First-principles data

At the PET-MAD-S 1.6 (machine-learned potential) level, Cs₄TlAs₃ in Pmm2 shows a G_VRH of 6.94 GPa, a VRH-averaged elastic modulus E of 18.32 GPa, an isotropic Poisson ratio (VRH) of 0.320, a longitudinal wave velocity of the polycrystalline aggregate of 2.322 km/s, an aggregate shear-wave velocity VS of 1.194 km/s and a θD from the mean sound velocity of 115.5 K.
At the MVS level, V₃Ru₂ in P4/mmm (+1% biaxial strain in the (110) plane) shows a density of states within about 0.2 eV of the Fermi energy of 1.147 states/eV per atom.
At the HSE06 level, cristobalite-like GeSe₂ in I4̄2d shows a mean atomic volume of 29 Å³ per atom.
At the SevenNet-l3i5 (machine-learned potential) level, Au2SnBi in P3m1 shows a G_VRH of 10.17 GPa, a VRH-averaged elastic modulus E of 29.12 GPa, an elastic modulus C11 of 85.25 GPa, an elastic modulus C12 of 65.77 GPa, an elastic modulus C13 of 64.96 GPa and an elastic modulus C33 of 79.85 GPa.
According to SevenNet-l3i5 (machine-learned potential), Mo₂Co₅Ni in Amm2 has a lowest Γ-point phonon frequency excluding acoustic modes (imaginary reported as negative) of 79.32 cm-1.
At the HSE12s level, Sn₂GeSeTe₂ in P3m1 (-3% biaxial strain in the (0001) plane, other dimensions held) (remark: doubtful: the gap is so narrow that the bands may be crossed or inverted) shows a computed Eg of 0.0 eV.
At the r2SCAN level, C₁₄H₁₈Ag₂Cl₄N₂ in C2/m (-3% biaxial strain in the (001) plane) shows a computed lowest direct bandgap of 0.886 eV.
According to MS-PBEl, Yb₃Ag₂HgGe₃ in Ima2 (remark: doubtful: it includes the strain energy of another functional's geometry) has a formation enthalpy of -0.6 eV per atom.
According to HSE06, Pb₅HgSe₆ in C2/m (-1.5% biaxial strain in the (001) plane) has a computed lowest direct bandgap of 1.184 eV, a strain energy Es of 2.979 meV/atom and a direction-averaged in-plane stress σip (positive for tension) of -1.049 GPa.
At the rSCAN level, gamma-ZrH in P4₂/mmc shows a density of states within about 0.2 eV of the Fermi energy of 0.447 states/eV per atom.
According to PET-OMat-S (machine-learned potential), ZrNbCr₂Ge₂ in P4mm has a formation enthalpy of -0.4 eV per atom.
At the GAM level, NdAlSi₂ in P3̄m1 (+0.8% biaxial strain in the (0001) plane) shows a mean atomic volume of 20 Å³ per atom.
At the rev-vdW-DF2 level, HgP₂ in R3m (remark: without LO-TO splitting) shows a top zone-centre optical mode of 519 cm-1.
According to EAM (force field), TiMo in Fd-3m has a longitudinal wave velocity of the polycrystalline aggregate of 5.944 km/s, an aggregate shear-wave velocity VS of 3.157 km/s and a θD from the mean sound velocity of 411.2 K.
At the LAK level, C₅H₅NO₃ in P1̄ (remark: doubtful: it includes the strain energy of another functional's geometry) shows a formation enthalpy of -0.4 eV per atom.
According to PBEsol+U+SOC, Nd₂ScNO₃ in I4mm has an electron effective mass of 0.41 m_e.
At the PBEsol level, TaTi₆ in I4/mmm shows a density of states within about 0.2 eV of the Fermi energy of 1.982 states/eV per atom, a G_VRH of 25.95 GPa, a VRH-averaged elastic modulus E of 72.65 GPa, an elastic modulus C11 of 134.7 GPa, an elastic modulus C12 of 112.5 GPa and an elastic modulus C13 of 110.3 GPa.
According to LDA, FeCl2F6 in R-3 has a net spin moment of 0.2 μB/atom.
At the r2SCAN level, Hf6GeAs2 in P-62m (P-62m order with 50% unlike pairs) shows a density of states within about 0.4 eV of the Fermi energy of 0.373 states/eV per atom.
According to r2SCAN, Ag3In2 in P-3m1 has a formation enthalpy of 0.0 eV per atom.
According to PBEsol, Pd2CuSn in P4/mmm has a lattice parameter a of 3.978 Å, a unit-cell edge length c of 3.809 Å, a theoretical density of 10.88 g/cc and a nearest-neighbor distance averaged over all atoms of 2.754 Å. As measured, Pd2CuSn (cabriite) has a density of 10.7 g/cm³.
At the HSE06 level, SnO₂ in Fd3̄m shows a mean atomic volume of 15 Å³ per atom. When SnO2 (P42/mnm) is measured, the volume is 11.91 Å³/atom (diffraction).
According to rev-vdW-DF2, NbSn₂S₂Se₄ in P3m1 has a density of states within about 0.2 eV of the Fermi energy of 0.481 states/eV per atom.
According to HLE16, NiAs-type BaO in P6₃/mmc (-3% biaxial strain in the (10-10) plane, other dimensions held) has an electron effective mass of 0.67 m_e. Experiment gives unstrained BaO (phase not stated) an electron mass of 0.86 m_e (500 to 700 K, polaron, Hall mobility).